Calculated properties

[PBEsol] ordered W0.25Mo0.75N (space group #12): atomic volume = 9.8 Å³ per atom
[TPSS] IrGe (space group #62), ε_biax = -0.5% in the (001) plane: atomic volume = 15.6 Å³ per atom; vs experiment: unstrained IrGe (Pnma): volume 15.37 Å³/atom (diffraction)
[PBE] rock salt lithium chloride, +0.8% strain applied along the [001] axis: atomic volume = 17.1 Å³ per atom; vs experiment: unstrained LiCl (Fm-3m): volume 17.00 Å³/atom (diffraction)
[PET-OMat-S (machine-learned potential)] VO2 (space group I41/amd): atomic volume = 11.4 Å³ per atom; vs experiment: VO2 (P21/c): volume 9.79 Å³/atom (diffraction)
[r2SCAN] LuNi2Si2 (space group #139): atomic volume = 14.3 Å³ per atom
[LDA] SnGeO2 (space group P4/nmm): atomic volume = 14.8 Å³ per atom
[PET-OMat-S (machine-learned potential)] ZrVO4 (space group Pmc21): atomic volume = 18.8 Å³ per atom
[r2SCAN] BaMg2P2 (space group #164): atomic volume = 25.2 Å³ per atom
[PBE+U] Na2CoV3O10 (space group #6): atomic volume = 13.6 Å³ per atom
[PET-OMAD-S (machine-learned potential)] CsCl-type ruthenium monosilicide (space group #221): atomic volume = 12.3 Å³ per atom
[PBEsol] HfMo2N3 (space group P63/mmc), +1% biaxial strain in the (11-20) plane: atomic volume = 10.5 Å³ per atom
[PET-OMat-S (machine-learned potential)] tetragonal Ruddlesden-Popper Sr3Hf2O7, pressurized to 4.5 GPa: atomic volume = 14.5 Å³ per atom